Simulation summary

FeSb2 [Pnnm] / PET-OMat-S (machine-learned potential) / mean atomic volume: 20.4 A^3/atom [measured: volume 20.32 Å³/atom (diffraction)]
CdMnPI [P3m1] / r²SCAN+rVV10 / DOS within ~0.4 eV of E_F: 0.328 states/eV per atom / spin polarization near the Fermi level: -20.06 % / largest single-site spin moment (m_max): 4.135 Bohr magnetons
Ga4AsPSb2 [P-4m2], superlattice with 2/2 periodicity / PBE / mass per unit volume: 5.016 g/cc / average distance from each atom to its closest neighbor: 2.531 Å / unit cell dimension a: 4.189 Å / lattice constant c: 23.70 Å / average nearest-neighbor distance around P (CN = 4): 2.465 Å / average nearest-neighbor distance around As (CN = 4): 2.523 Å
GaAlAsSb [R3m] / PBEsol / formation energy per atom: -0.23 eV per atom